We ran PBEsol on monoclinic Sc2Al3B3N8 (#6) and found that its volume is 9.4 Å³ per atom.

When rhombohedral RbLuSe2 (#166) is calculated with PW91, the calculated smallest direct gap is 2.556 eV.

We ran PBEsol on YInSc5N7 (Cm) (-2% biaxial strain in the (001) plane) and found that its energy relative to the unstrained cell is 13.45 meV/atom and its mean in-plane stress, positive in tension is -9.239 GPa.

We ran PBE on tetragonal CaMnSe3 (#87) (+1.5% (110) biaxial strain) (remark: not the ground state; doubtful: the cells may differ in a second way, such as a distortion that only some of them made, so their differences needn't come from the stated change) and found that its density is 4.805 g/cm³, its mean distance to the nearest neighbour is 2.607 Å, its shortest distance from Mn to its first shell of neighbours is 2.390 Å, its longest distance from Mn to its first shell of neighbours is 2.450 Å and its strain normal to the (110) plane is -0.598 %.

When WC-type niobium nitride (#187) (-1.2% (10-10) biaxial strain) is calculated with PBEsol, the volume is 10.5 Å³ per atom. In experiments on unstrained NbN (P-6m2), the volume is 10.44 Å³/atom (diffraction).

We ran r2SCAN on orthorhombic Ga4As3Bi (#25) (+0.75% (001) biaxial strain) and found that its longest distance from As to its first shell of neighbours is 2.500 Å and its strain normal to the (001) plane is -0.655 %.

When NbSiC2 (P3m1) is calculated with r2SCAN, the density of states within about 0.2 eV of the Fermi level is 0.205 states/eV per atom.

When trigonal InGa3SeS3 (#156) (+0.8% (0001) biaxial strain) is calculated with optB88-vdW, the energy relative to the unstrained cell is 0.957 meV/atom and the mean in-plane stress, positive in tension is 0.803 GPa.

When Sr2TiNbO6 (P4/mmm) (-0.8% biaxial strain in the (110) plane) is calculated with WC, the volume is 12.3 Å³ per atom.

We ran LDA on alpha-MgCl2 (R-3m) and found that its volume is 20.8 Å³ per atom. As measured, it has a volume of 21.88 Å³/atom (diffraction).

When hexagonal SnC (tin carbide) (#186) is calculated with PBE, the density is 6.614 g/cm³, the mean distance to the nearest neighbour is 2.200 Å, the lattice constant a is 3.593 Å, the lattice constant c is 17.61 Å and the mean distance from the Sn site to its 4 nearest neighbours is 2.201 Å.

When TiNbVN3 (C2) is calculated with MACE-MPA-0 (machine-learned potential), the volume is 9.7 Å³ per atom.

We ran r2SCAN on monoclinic In6PAs2Sb3 (#8) and found that its formation energy is -0.06 eV per atom.

When trigonal Au3Cu3Sn5Bi (#156) (+1.6% (0001) biaxial strain) is calculated with PET-OMAD-S (machine-learned potential), the volume is 21.2 Å³ per atom.

When MoCoNiSi6 (I4mm) (+3% biaxial strain in the (001) plane) is calculated with PET-OMAD-S (machine-learned potential), the volume is 14.0 Å³ per atom.

We ran PBE+D3(BJ) on cubic In3GaP4 (#215) and found that its calculated band gap is 0.82 eV. As measured, In0.75Ga0.25P (P63mc) has a band gap of 1.6 eV (nanostructure, 10 K, photoluminescence assigned to band-to-band emission).

When hexagonal TiCoGe (#189) (+1.6% (0001) biaxial strain) is calculated with MACE-MPA-0 (machine-learned potential), the volume is 13.9 Å³ per atom.

We ran PBE on a sheet of CaSn3O4 (+2% biaxial strain in its plane) (remark: doubtful) and found that its ionization energy is 4.99 eV.

We ran LDA on cubic cesium germanium bromide and found that its electron effective mass is 0.07 electron masses.

We ran SCAN on Ga6P5As (C222) (remark: doubtful: it includes the strain energy of another functional's geometry) and found that its formation energy is -0.44 eV per atom.

We ran AM05 on cubic Fe5W3 (#229) (at the lattice parameters of Mo5W3) and found that its magnetic moment is 1.35 μB per atom.

When cubic TiSiO4 (titanium orthosilicate) (#216) is calculated with PBE, the electron effective mass is 3.53 electron masses.

When orthorhombic SnO2 (tin dioxide) (#20) is calculated with HSE06@PBE, the calculated smallest direct gap is 3.701 eV. As measured, SnO2 (P42/mnm) has a band gap of 3.6 eV (bulk).

When orthorhombic La3ScAl2O9 (#65) is calculated with MACE-MPA-0 (machine-learned potential), the lowest optical phonon at the zone centre (negative if imaginary) is -99.98 cm⁻¹.

We ran PBEsol on trigonal CsRbSnF6 (#156) and found that its volume is 18.0 Å³ per atom.

We ran PBEsol on a sheet of NbWS2Se2 (+0.75% biaxial strain in its plane) and found that its work function is 5.69 eV.

We ran PET-OMat-S (machine-learned potential) on Ni3O4 spinel (remark: not the ground state) and found that its volume is 10.3 Å³ per atom.

When In2GaP3 (Imm2) is calculated with PBE, the formation energy is -0.28 eV per atom.

When hexagonal Al2Nb (#191) is calculated with SevenNet-l3i5 (machine-learned potential), the lowest optical phonon at the zone centre (negative if imaginary) is 163.9 cm⁻¹.

When cubic La2RuMnO6 (#225) is calculated with PET-OMat-S (machine-learned potential), the volume is 12.8 Å³ per atom.

When Sc2In2YN5 (Imm2) is calculated with PBEsol, the calculated smallest direct gap is 0.930 eV.

When rhombohedral Ru4GeSi3 (#146) (+3% (11-20) biaxial strain) is calculated with HSEsol (remark: doubtful: the step to a band edge, which was taken from another method's bands, may not hold here), the calculated band gap is 0.46 eV.